Calculated properties

With HSE, we obtain for CMn2 (No. 164) an average volume per atom of 11.1 Å3/atom.
Calculations on Ag2Ga2S3Te (C2) (-3% biaxial strain in the (001) plane) with DFT-LDA yield an average volume per atom of 21.8 Å3/atom.
Calculations on SnMo3S2Se6 (No. 156) with HSE06+D3(BJ) yield an average volume per atom of 19.3 Å3/atom.
Calculations on In2AlGaN3As (Cm) with GGA-PBEsol yield an average volume per atom of 15.7 Å3/atom.
With rVV10, we obtain for SnBrI3 (P21) (at 3 GPa) an average volume per atom of 35.9 Å3/atom.
With PET-OMAD-S (machine-learned potential), we obtain for TlGa4AlSb6 (No. 156) an average volume per atom of 29.9 Å3/atom.
With GGA-PBEsol, we obtain for ordered Hg0.25Mg0.75Te0.75Se0.25 (No. 6) an average volume per atom of 31.8 Å3/atom.
Calculations on CsAuMgTe2 (Cmme) (-1.5% biaxial strain in the (010) plane) with GGA-PBEsol yield an average volume per atom of 33.8 Å3/atom.
Calculations on ScGaAlN3 (No. 44) with DFT-LDA yield an average volume per atom of 9.5 Å3/atom.
With r²SCAN, we obtain for Pt4AlGa3Ge4 (P-43m) an average volume per atom of 17.6 Å3/atom.
With GGA-PBEsol, we obtain for CuIr3 (No. 65) an average volume per atom of 13.6 Å3/atom.
Calculations on HfSnO4 (No. 65) with r2SCAN+D3(BJ)-ATM yield an average volume per atom of 12.3 Å3/atom.
With revTPSS, we obtain for Ru3Al (No. 225) an average volume per atom of 13.6 Å3/atom.
Calculations on HfNbSi2C4 (P3m1) (-1.5% biaxial strain in the (0001) plane) with GGA-PBEsol yield an average volume per atom of 12.3 Å3/atom.
With GGA-PBEsol, we obtain for MgZn5O6 (No. 156) an average volume per atom of 11.8 Å3/atom.
With MACE-MPA-0+D3(BJ) (machine-learned potential), we obtain for InGa2TeSe2 (No. 156) (+3.6% biaxial strain in the (0001) plane) an average volume per atom of 29.4 Å3/atom.
Calculations on B1 silver bromide with GGA-PBEsol yield an average volume per atom of 22.9 Å3/atom. Experiment gives it a volume of 24.07 Å³/atom (diffraction).
Calculations on CaMg2Sb2 (P-3m1) (+2% biaxial strain in the (0001) plane) with GGA-PBEsol yield an average volume per atom of 28.6 Å3/atom. Experimentally, unstrained CaMg2Sb2 (P-3m1) has a volume of 28.51 Å³/atom (diffraction).
With SOGGA, we obtain for ordered In0.75Al0.25As0.75Sb0.25 (No. 6) an average volume per atom of 28.1 Å3/atom.
Calculations on Ba3SrTa2Se9 (No. 164) with TM yield an average volume per atom of 30.7 Å3/atom.
With GGA-PBEsol, we obtain for CaYCd2 (Fm-3m) an average volume per atom of 25.6 Å3/atom.
Calculations on silver tricyanomethanide (AgC4N3) (No. 46) with r2SCAN+D3(BJ) yield an average volume per atom of 15.0 Å3/atom.
With DFT-LDA, we obtain for ordered Ba0.5Sr1.5Zn (No. 99) an average volume per atom of 34.5 Å3/atom.
Calculations on V4SiTe8 (No. 216) with GGA-PBEsol yield an average volume per atom of 23.8 Å3/atom.
Calculations on HfW (No. 11) with MACE-MPA-0 (machine-learned potential) yield an average volume per atom of 18.6 Å3/atom.
Calculations on ScTeH (No. 187) with HSE yield an average volume per atom of 16.5 Å3/atom.
With PET-OMAD-S (machine-learned potential), we obtain for In2BiSbSe4 (No. 10) (-0.8% biaxial strain in the (001) plane) an average volume per atom of 26.7 Å3/atom.
With DFT-LDA, we obtain for zirconium nitride (ZrN) (No. 189) an average volume per atom of 12.7 Å3/atom. In experiments on ZrN (Fm-3m), the volume is 11.99 Å³/atom (diffraction).
With r²SCAN, we obtain for AgHg2InSe4 (No. 121) an average volume per atom of 28.8 Å3/atom.
With GGA-PBEsol, we obtain for L12 Pt3In (+1.5% uniaxial strain along [111]) an average volume per atom of 16.0 Å3/atom. As measured, unstrained Pt3In (Pm-3m) has a volume of 15.86 Å³/atom (diffraction).
With PET-OMAD-S (machine-learned potential), we obtain for Al2BiSbTe4 (No. 10) an average volume per atom of 27.0 Å3/atom.
With ωB97X, we obtain for MgPb2SnS4 (No. 10) an average volume per atom of 24.7 Å3/atom.